{"formula": "Heusler Co2VGa", "xc": "DFT-r2SCAN", "volume per atom [Å^3/atom]": 12, "experimental value": "volume = 12.08 Å³/atom (diffraction)"}
{"formula": "tetragonal BaO3", "sg": "P-42_1m", "xc": "DFT-HSE06", "volume per atom [Å^3/atom]": 15}
{"formula": "tetragonal In3AlN4", "sg": "I-42m", "xc": "DFT-r2SCAN", "volume per atom [Å^3/atom]": 14}
{"formula": "rhombohedral BaNi3V2O8(OH)2", "sg": "R-3m", "xc": "r2SCAN+U", "volume per atom [Å^3/atom]": 12, "experimental value": "BaNi3V2O8(OH)2 (C2/m): volume = 11.60 Å³/atom (293 K, diffraction)"}
{"formula": "cubic Mg3ZnO4", "sg": "Pm-3m", "xc": "DFT-r2SCAN", "volume per atom [Å^3/atom]": 9}
{"formula": "CuCrSnTe4", "sg": "Imma", "xc": "DFT-r2SCAN", "volume per atom [Å^3/atom]": 28}
{"formula": "Hf3Co4Ge2Si2", "sg": "Immm", "xc": "DFT-r2SCAN", "volume per atom [Å^3/atom]": 14}
{"formula": "Mn5Os3", "sg": "Cmmm", "xc": "DFT-r2SCAN", "volume per atom [Å^3/atom]": 13}
{"formula": "rhombohedral K2SrBe2F8", "sg": "R-3m", "xc": "DFT-r2SCAN", "volume per atom [Å^3/atom]": 13}
{"formula": "cubic ZrAs", "sg": "Fm-3m", "xc": "DFT-r2SCAN", "volume per atom [Å^3/atom]": 20, "experimental value": "ZrAs (P63/mmc): volume = 20.16 Å³/atom (diffraction)"}
{"formula": "tetragonal Ni3Rh4", "sg": "I4/mmm", "xc": "DFT-r2SCAN", "volume per atom [Å^3/atom]": 13}
{"formula": "cubic NiSbAs", "sg": "P2_13", "xc": "DFT-r2SCAN", "volume per atom [Å^3/atom]": 18}
{"formula": "tetragonal CaNiSi3", "sg": "I4mm", "xc": "DFT-r2SCAN", "volume per atom [Å^3/atom]": 16}
{"formula": "tetragonal BaO2", "sg": "I4/mmm", "xc": "r2SCANh", "volume per atom [Å^3/atom]": 16, "experimental value": "volume = 16.52 Å³/atom (diffraction)"}
{"formula": "Ba5IrAu2", "sg": "C2/c", "xc": "DFT-r2SCAN", "volume per atom [Å^3/atom]": 40}
{"formula": "rhombohedral Mg2CoCr3S8", "sg": "R-3m", "xc": "DFT-r2SCAN", "volume per atom [Å^3/atom]": 18}
{"formula": "antiperovskite Co3CuN", "xc": "DFT-r2SCAN", "volume per atom [Å^3/atom]": 10}
{"formula": "CaLaFeMoO6", "sg": "Pc", "xc": "r2SCAN+U", "volume per atom [Å^3/atom]": 12}
{"formula": "hexagonal V4GaC3", "sg": "P6_3/mmc", "xc": "DFT-r2SCAN", "volume per atom [Å^3/atom]": 10}
{"formula": "tetragonal Fe3Ni4Al", "sg": "I4/mmm", "xc": "DFT-r2SCAN", "volume per atom [Å^3/atom]": 11}
{"formula": "KYTe2", "sg": "R-3m", "xc": "r2SCAN+rVV10", "volume per atom [Å^3/atom]": 35}
{"formula": "monoclinic Al2Se3", "sg": "Cc", "xc": "DFT-r2SCAN", "volume per atom [Å^3/atom]": 25, "experimental value": "volume = 24.63 Å³/atom (diffraction)"}
{"formula": "monoclinic CsAg3Se2", "sg": "C2/m", "xc": "DFT-r2SCAN", "volume per atom [Å^3/atom]": 26, "experimental value": "volume = 26.02 Å³/atom (diffraction)"}
{"formula": "monoclinic ZnC5PO3NH6Cl2", "sg": "P2_1/c", "xc": "r2SCAN+D4", "volume per atom [Å^3/atom]": 13, "experimental value": "volume = 12.99 Å³/atom (110 K, diffraction)"}